| Compound | Space group | Case | Functional | Remark | Computed band-gap energy [eV] | measured |
|---|---|---|---|---|---|---|
| HfSnSSe$_3$ | No. 156 | - | GW (G0W0@LDA) | - | 0.6 | - |
| Pt4Au3 | R3m | +1% uniaxial strain along [0001] | DFT-LDA | - | 0.0 | - |
| InAlBN$_3$ | No. 156 | - | HSEsol | - | 2.2 | - |
| PbSnPF | No. 38 | - | GGA-PBEsol | - | 0.0 | - |
| Pb$_3$S$_2$Te | No. 65 | - | RPBE | - | 0.0 | - |
| wurtzite copper(I) chloride | No. 186 | biaxial ε$_∥$ = -3%, (0001) plane | GGA-PBE | - | 0.6 | unstrained CuCl (F-43m): band gap = 3.4 eV |
| Ge$_4$S$_2$SeTe | No. 6 | - | GW (G0W0@PBE) | - | 0.8 | - |
| FeAg | No. 166 | biaxial ε$_∥$ = -0.8%, (10$\bar{1}$0) plane | DFT-LDA | - | 0.0 | - |
| PbSi$_7$C$_8$ | No. 156 | +1.5% strain along the [0001] axis, no transverse cell relaxation | DFT-LDA | doubtful: the gap is so narrow that the bands may be crossed or inverted | 0.0 | - |
| fluorite-type MgF2 | Fm-3m | - | RPBE | - | 6.2 | MgF2 (P42/mnm): band gap = 12.0 eV |
| Sn3Si4Ge7 | R3m | +1.5% biaxial strain in the (0001) plane | HSE | - | 0.0 | - |
| CsCl-type cesium bromide | No. 221 | - | PBE0 | - | 6.2 | band gap = 7.3 eV |
| CuInS$_2$ (copper indium sulfide) | No. 156 | - | r²SCAN | - | 0.0 | CuInS2 (I-42d): band gap = 1.5 eV (optical absorption and thermoreflectance) |
| NaBiHf$_2$O$_6$ | No. 123 | at p = 5 GPa | PBE0@PBE | - | 4.3 | - |
| Pb$_2$ZrTiO$_6$ (PZT 50/50) | No. 123 | - | AM05 | - | 1.6 | - |
| InGaN$_2$ | No. 115 | - | HSE06@PBE | - | 1.3 | In0.5Ga0.5N (alloy, wurtzite, P63mc): band gap = 1.75 eV (film, 295 K, optical absorption) |
| Li$_8$SrMgB$_4$O$_{12}$ | No. 10 | - | HSE06@PBE | - | 6.3 | - |
| Ba$_4$Hf$_3$ZrO$_{10}$S$_2$ | No. 99 | biaxial ε$_∥$ = -1%, (001) plane | HSE06@PBE | - | 3.7 | - |
| BiSbSe$_3$ | - | nanosheet | WC | - | 0.6 | - |
| Al$_4$PAs$_2$Sb | No. 160 | - | DFT-LDA | - | 0.5 | - |
| NbMnCoAl | No. 216 | - | r²SCAN | - | 0.4 | - |
| rock-salt sodium chloride | - | - | HSE06@PBE | - | 6.5 | band gap = 8.8 eV (single crystal, approximate, from Wannier-Mott exciton series limit) |
| NiVBiO₆ | Cc | - | r²SCAN+rVV10 | - | 0.5 | - |
| ScN (scandium nitride) | No. 194 | biaxial ε$_∥$ = -0.75%, (0001) plane | optB88-vdW | - | 0.5 | unstrained ScN (Fm-3m): band gap = 0.9 eV |